DFT results

- GaAlSiO₄ (space group P6₃, hexagonal): r2SCAN formation energy -2.57 eV/atom
- NaLiGa₆Sn₂P₈ (space group P3m1, trigonal): r²SCAN+rVV10 mass per unit volume 4.02 g/cc, E_hull (compound itself excluded from the hull) 33 meV atom⁻¹, cohesive energy of the solid 3.58 eV/atom
- GeSi₂N₄ (space group R3̄, rhombohedral): r2SCAN formation energy -0.90 eV/atom
- MoAlP (space group Fdd2, orthorhombic): r2SCAN incompressibility 191 GPa
- YAlTiO₅ (space group C2/c, monoclinic): at 0 K, the Pockels tensor largest clamped electro-optic coefficient 0.00 pm/V, maximum clamped n³r/ε (ε along the applied field) 0.00 pm/V, constant-strain EO figure of merit n³r in the most favorable direction 0.0 pm/V
- MgHg₂Te₃ (space group Imm2, orthorhombic): r2SCAN average volume per atom 34.8 Å^3/atom
- HfMnCo₄Al₂ (space group P4/mmm, tetragonal), double counting: fixed, bands: r2scan, kelvin: 600: r²SCAN+DMFT at 600 K with a fixed double counting (remark: with mostly assumed scattering) DMFT-calculated S²/ρ in the PM phase at 600 K 3.0 μW/(cm K²), paramagnetic DMFT electronic thermal conductivity at 600 K 8.1 W/(m K)
- Zn2AuGaSe4 (space group I-42m): r2SCAN shear modulus 22 GPa, elastic modulus 60 GPa
- fergusonite gadolinium niobate: r2SCAN maximum local moment m_max 6.88 Bohr magnetons, μ0M 0.00 T, FM stabilisation energy against the most favourable competing order -1 meV per magnetic atom
- Tl₂Ca₂O₅ (space group Cmc2₁, orthorhombic): HSE06 theoretical band-gap energy 2.08 eV
- Ag₃Ge₅P₆ (411) surface (space group I4̄3m, cubic): r2SCAN (remark: perhaps lowered by a distortion) surface energy per unit area 0.92 J m⁻²
- BiInTe (001) surface (space group Pnma, orthorhombic): r²SCAN+rVV10 surface energy per unit area 0.40 J m⁻²
- Y3Te4 (space group Pm-3m): r²SCAN+rVV10 shear modulus 33 GPa, elastic modulus 84 GPa
- Pr₃HfSb₅ (space group P6₃/mcm, hexagonal): r2SCAN average volume per atom 28.1 Å^3/atom
- CaGaTiN3 (space group Cc): TASK theoretical min. direct gap minus Eg (TASK mGGA) 0.13 eV
- BaNd₂PdO₅ (space group P4/mbm, tetragonal): an optimally tuned hybrid (PBE-based) (remark: 4f levels left out) theoretical band gap indirectness (E_dir − Eg) from the optimally tuned hybrid 0.07 eV, tuned fraction of short-range exact exchange 23.3 %, Wannier function spread (tuning orbital) 1.56 Å²
- tin disulfide (space group R3̄m, rhombohedral): HSE06+D3 average volume per atom 21.8 Å^3/atom
- c-boron phosphide (110) surface: r²SCAN+rVV10 VBM depth below vacuum 5.71 eV
- Mg₃VO₄ (space group Pm3̄m, cubic), temperature: 300, grain: 20: Boltzmann equation in r²SCAN+U (remark: without scattering by spins) Tr(κph)/3 at room temperature from the phonon Boltzmann equation at the r2SCAN+U level 44.66 W/(m K), lowest directional κL at room temperature (r2SCAN+U, phonon BTE) 44.66 W/(m K), ratio of κph along the most conductive direction to that along the least conductive (300 K, Boltzmann equation, r²SCAN+U) 1.00, κl,avg at room temperature and grain size d = 20 nm from r²SCAN+U 12.8 W/(m K)
- B₂AsP (space group I4̄2d, tetragonal): an optimally tuned hybrid (PBE-based) tuned fraction of short-range exact exchange 23.5 %, Wannier function spread (tuning orbital) 3.03 Å²
- HfTa₄C₃ (space group R3̄m, rhombohedral): r2SCAN net magnetization 0.00 Bohr magnetons per atom
- AuAlSnTe₄ (space group C2, monoclinic): perturbation theory (r²SCAN) clamped-ion permittivity ε∞ used for AMSET transport calculations 9.0
- CrMn4SiB2 (space group I4/mcm): r2SCAN maximum local moment m_max 2.43 Bohr magnetons, μ0M 1.26 T, absolute value of the spin polarization at EF 33 %, FM stabilisation energy against the most favourable competing order 59 meV per magnetic atom [measured: CrMn4SiB2 (alloy, I4/mcm): saturation moment per atom 0.641 μB (5 K, SQUID magnetometry at 7 T)]
- RaNbO3 (space group Pm-3m), (211) surface: r2SCAN WF 2.36 eV
- strontium tungstate (100) surface (space group P2₁/c, monoclinic): r2SCAN surface energy per unit area 0.41 J m⁻²
- Mo6IrSi (space group Pm-3), (111) surface: PBEsol surface energy per unit area 3.22 J m⁻²
- V₅Si₂P₂ (space group Cmce, orthorhombic): PBEsol incompressibility 197 GPa
- alpha-lanthanum disulfide (space group P2₁/c, monoclinic): r²SCAN+rVV10 formation energy -2.18 eV/atom [measured: LaS2 (phase not stated): formation enthalpy -148.3 kcal/mol (298 K)]
- BaPd5Sb4 (space group P4/n), (310) surface: r2SCAN WF 4.10 eV
- LiMgGa (111) surface (space group P4/nmm, tetragonal): r2SCAN (remark: perhaps lowered by a distortion) surface energy per unit area 0.53 J m⁻²
- MgAl₂Te₄ (space group Amm2, orthorhombic): r²SCAN+rVV10 formation energy -0.64 eV/atom
- CaO2 (space group Pnnm): r2SCAN average volume per atom 12.4 Å^3/atom